Simulation summary

Compound  Space group  System  Method  Remark  Result  experiment
AgAuBa4O6  Cmcm, no. 63  at 5 GPa  PBEsol  -  average volume per atom 17 Å^3/atom  AgAuBa4O6 (Cmcm) at ambient pressure: volume = 18.22 Å³/atom (diffraction)
Sr2Ni3ZnGa4  P-4m2  -  PET-OMat-S (machine-learned potential)  -  average volume per atom 19 Å^3/atom  -
Ag2As2AuK3  C2/m, no. 12  -  PET-OMat-S (machine-learned potential)  -  average volume per atom 29 Å^3/atom  -
Cr2TiNbN4  P2/m  spins up-up-down  WC  -  theoretical band gap 0.0 eV  -
Co3GaZn2  P-3m1, no. 164  -  r2SCAN  -  theoretical band gap 0.0 eV  -
C2H12F6N6Ti  C2/m, no. 12  +1.2% biaxial strain in the (001) plane  evGW@r2SCAN  -  theoretical lowest direct bandgap 8.927 eV  -
DyGa4InIr  P4/mmm, no. 123  -  r2SCAN  -  magnetic moment per atom 0.7 μB/atom  -
AsPSr2Zn  Cmc2_1, no. 36  at 4 GPa  HSE12  -  strong-absorption onset (α = 10 μm⁻¹) 2.695 eV; R at 589 nm 28.82 %; RI at 589 nm 3.312; imaginary refractive index (589 nm) 0.144; RI at 193 nm 1.764; imaginary refractive index (193 nm) 2.053  -
cubic quadruple perovskite LaMn7O12  -  at 6 GPa  HSE06  -  theoretical band gap 0.0 eV  -
Mg3BN3 (magnesium boronitride)  P4/mmm, no. 123  -  LDA  -  average volume per atom 10 Å^3/atom  Mg3BN3 (P63/mmc): volume = 12.46 Å³/atom (diffraction)
S2SeTeZn4  Ama2, no. 40  -  Stillinger-Weber (force field)  -  modulus of rigidity (Hill average) 35.91 GPa; VRH-averaged elastic modulus E 94.58 GPa; highest Gamma-point phonon wavenumber of the calculated cell 429.7 cm-1; energy relative to the ordered I-42m structure 13.56 meV atom⁻¹; polycrystalline Poisson's ratio ν (Hill average) 0.317; polycrystalline longitudinal elastic wave velocity v_l 5.271 km/s  -
ordered Cd0.25Zn0.75O  P-4m2, no. 115  -  HSE06  -  theoretical band gap 1.8 eV  Cd0.25Zn0.75O (alloy, P63mc): band gap = 2.46 eV (film, near-band-edge luminescence)
InOSe2Y  P4/nmm, no. 129  -  PBEsol  -  theoretical band gap 0.7 eV  -
Cl7FeTe  P1, no. 1  -  LDA  -  magnetic moment per atom 0.6 μB/atom  -
K4Na2AsBi  P-6m2  -  PET-MAD-S 1.6 (machine-learned potential)  -  modulus of rigidity (Hill average) 9.92 GPa; VRH-averaged elastic modulus E 24.09 GPa; single-crystal elastic constant C11 29.79 GPa; single-crystal elastic constant C12 8.75 GPa; single-crystal elastic constant C13 6.48 GPa; single-crystal elastic constant C33 24.46 GPa  -
CoPbRh2  I4/mmm, no. 139  +3% shear strain between [001] and [100]  r2SCAN  -  magnetic moment per atom 0.6 μB/atom  -
ordered Ba0.5Sr0.5Ge2  P2/m, no. 10  on the lattice of BaSrSi4  r2SCAN  -  DOS within ~0.2 eV of E_F 0.085 states/eV per atom  -
BaFeO8S2  P-3m1, no. 164  -0.75% uniaxial strain along [0001]  PBEsol  -  magnetic moment per atom 0.3 μB/atom  -
AlGa3Te3Se  Cm  -  rev-vdW-DF2  doubtful: it relaxed to a cell whose proportions differ from the given one's by over 8%  average volume per atom 29 Å^3/atom  -
C6H16B2Cl4N2  P-1, no. 2  -  r2SCAN+D3(BJ)  -  average volume per atom 10 Å^3/atom  -
Co4Rh  I4/m, no. 87  -  r2SCAN  -  average volume per atom 12 Å^3/atom  -
PdPt7  Fm-3m, no. 225  -  r2SCAN  -  theoretical band gap 0.0 eV  -
Co4NiTi  F-43m, no. 216  -  PBEsol  -  lowest Γ-point phonon frequency excluding acoustic modes (imaginary reported as negative) 59.30 cm-1  -
C26H8F4N4S2  P2_1/c, no. 14  -  r2SCAN+D3(BJ)  -  theoretical lowest direct bandgap 0.383 eV  -
H8SiSr2  C2/m, no. 12  -  r2SCAN  -  effective mass of electrons 0.60 m0  -
4H-zinc monosulfide  -  -2% uniaxial strain along [1-100]  B3PW91  -  theoretical lowest direct bandgap 3.553 eV  unstrained ZnS (4H, P63mc): band gap = 3.85 eV
Cu3AsTe4  Pmn21  -  PBEsol  -  average volume per atom 26 Å^3/atom  -
BeHg3S4  P-43m  at 1 GPa  r2SCAN  -  average volume per atom 22 Å^3/atom  -
CuMo8  I4/mmm, no. 139  -  PBEsol  -  single-crystal elastic constant C33 429.8 GPa; single-crystal elastic constant C44 97.39 GPa; polycrystalline Poisson's ratio ν (Hill average) 0.349; polycrystalline longitudinal elastic wave velocity v_l 6.049 km/s; v_t (polycrystal) 2.913 km/s; Debye temperature (elastic) 395.4 K  -
C15 Co2Ta  -  -  PBEsol+SOC  -  DOS within ~0.2 eV of E_F 1.453 states/eV per atom; highest spin moment of any atom 0.365 μB; maximum magnitude of the site-projected orbital moment 0.029 μB  -
AgAu2Sn4  R-3m, no. 166  at 3 GPa  AM05  -  DOS within ~0.2 eV of E_F 0.395 states/eV per atom  -
Ga2Pt4ScTa  P-6m2, no. 187  at 6 GPa  r2SCAN  -  cell parameter a 4.209 Å; lattice parameter c 8.425 Å; mass density 14.72 g/cm^3; mean nearest-neighbor separation 2.595 Å; shortest Pt–X distance (X in the first shell) 2.505 Å; maximum first-shell Pt–neighbour separation r_max 2.897 Å  -